* Mg2HgS2Te (Cmc21): DFT-r2SCAN volume 26.7 Å³ per atom
* wurtzite CdS (P63mc): DFT-PBEsol volume 24.8 Å³ per atom [measured: volume = 25.12 Å³/atom (diffraction)]
* L21 TiFe$_2$Ga: DFT-r2SCAN (remark: doubtful) volume 13.2 Å³ per atom [measured: volume = 12.54 Å³/atom (diffraction)]
* Ag$_4$Zn$_2$SiGeSe$_4$Te$_4$ (C2): MACE-MPA-0 (machine-learned potential) volume 28.2 Å³ per atom
* AgCdSbS$_4$ (C2), I-4 order: DFT-PBEsol volume 25.6 Å³ per atom
* PtCuGaAl (F-43m): MACE-MPA-0 (machine-learned potential) volume 14.1 Å³ per atom
* Hf$_4$Se (Pm-3m): SCAN+rVV10 volume 23.0 Å³ per atom
* C$_6$H$_4$Br$_2$O$_2$Se (Pc): rVV10 volume 13.6 Å³ per atom [measured: volume = 13.96 Å³/atom (120 K, diffraction)]
* Mg$_2$ScSbN$_4$ (Pmn2$_1$): DFT-HSE06 volume 13.6 Å³ per atom
* Sc6SnGeTe4 (C2/m): SevenNet-l3i5 (machine-learned potential) volume 25.8 Å³ per atom
* Ti$_4$PbSiN$_2$ (P-6m2): BEEF-vdW volume 14.0 Å³ per atom
* Cs$_3$Au$_2$I (P4/mmm): DFT (LDA) volume 36.0 Å³ per atom
* Cd$_3$Zn$_3$S$_2$Se$_4$ (Pm), +0.8% biaxial strain in the (001) plane: DFT-r2SCAN volume 24.8 Å³ per atom
* SnS (P2$_1$/m), -1.5% biaxial strain in the (010) plane: DFT-PBEsol volume 22.5 Å³ per atom [measured: unstrained SnS (Pnma): volume = 24.31 Å³/atom (diffraction)]
* Cd$_4$HgSe$_2$Te$_3$ (R3m), at 1 GPa: PET-OMAD-S (machine-learned potential) volume 31.1 Å³ per atom
* Ni$_6$CuAgGa$_4$ (I4/mmm): DFT-PBEsol volume 12.0 Å³ per atom
* TlYbS$_2$ (P6$_3$/mmc): MACE-MPA-0 (machine-learned potential) (remark: doubtful: it relaxed to a cell whose proportions differ from the given one's by over 8%) volume 24.3 Å³ per atom
* V$_2$CrIr$_9$ (P4/mmm): MACE-MPA-0 (machine-learned potential) volume 14.1 Å³ per atom
* Ga$_2$CuAgO$_4$ (P-6m2): DFT-HSE06 volume 11.6 Å³ per atom
* calcite-type AlBO$_3$ (R-3c): PET-OMAD-S (machine-learned potential) volume 7.9 Å³ per atom [measured: volume = 7.91 Å³/atom (diffraction)]
* In$_3$GaNAs$_3$ (R3m), at 8 GPa: DFT-PBEsol volume 21.5 Å³ per atom
* ordered SrTe$_{0.75}$S$_{0.25}$ (Pm-3m): DFT-PBEsol volume 34.0 Å³ per atom
* SrLi2InGe (I4mm): BEEF-vdW volume 24.4 Å³ per atom
* PbSnCuSe$_3$ (P2$_1$/m): DFT-r2SCAN volume 25.2 Å³ per atom